Computed values

compound & symmetry & case & experiment & functional & result \\
\hline
Ga$_{2}$NP & P-4m2 & - & - & SevenNet-l3i5+D3(BJ) (machine-learned potential) & lowest optical phonon frequency at Γ (imaginary shown as negative) 83.00 cm-1 \\
InAl3SbAs3 & P3m1 & - & - & PET-OMat-S (machine-learned potential) & lowest optical phonon frequency at Γ (imaginary shown as negative) 36.20 cm-1 \\
InAl$_{2}$AsP$_{2}$ & P3m1 & - & - & DFT-LDA & lowest optical phonon frequency at Γ (imaginary shown as negative) 56.15 cm-1 \\
10H-ZnS & P63mc & +1.5% biaxial strain in the (11-20) plane, other dimensions held & unstrained ZnS (phase not stated): electronic permittivity = 5.07 (300 K), refractive index = 2.26 (below the gap) & DFT (PBEsol) & lowest optical phonon frequency at Γ (imaginary shown as negative) 27.35 cm-1; one-third of the trace of the high-frequency dielectric tensor 6.099; orientationally averaged refractive index in the long-wavelength limit 2.470 \\
Ag$_{2}$CdZrS$_{4}$ & I-42m & (100) plane strained biaxially by -1.5%, remaining dimensions unchanged & - & PET-MAD-S 1.6 (machine-learned potential) & lowest optical phonon frequency at Γ (imaginary shown as negative) 31.58 cm-1 \\
AlIn$_{3}$P$_{4}$ & Pm-3m & - & - & PET-OMat-S (machine-learned potential) & lowest optical phonon frequency at Γ (imaginary shown as negative) -82.78 cm-1 \\
Ca$_{2}$ScAg$_{3}$ & P4/mmm & - & - & DFT (PBEsol) & lowest optical phonon frequency at Γ (imaginary shown as negative) 58.92 cm-1; phonon contribution to the basal-plane electrical resistivity at 300 K 14.34 uOhm cm; phonon resistivity ρ$_{ph}$ parallel to c at T = 300 K 21.95 uOhm cm; electron-phonon coupling parameter 0.302; electron mean free path at 300 K 7.511 nm \\
fluorite-type SrCl$_{2}$ & Fm-3m & (111)-plane biaxial strain: -2.4% & unstrained SrCl2 (Fm-3m): thermal conductivity = 2.11 W/(m K) (ceramic, 300 K, hot-pressed, impure, corrected for 3 vol% TiO2 opacifier), thermal conductivity = 2.3 W/(m K) (300 K) & r2SCAN meta-GGA & lowest optical phonon frequency at Γ (imaginary shown as negative) 130.5 cm-1; orientation-averaged phonon thermal conductivity at 300 K 2.945 W/mK; κ$_{ph}$(300 K) perpendicular to the c axis 3.002 W/mK; lattice thermal conductivity in the c direction at 300 K 2.831 W/mK; isotropic average of the lattice thermal conductivity tensor at 300 K in the absence of isotopic disorder 2.966 W/mK \\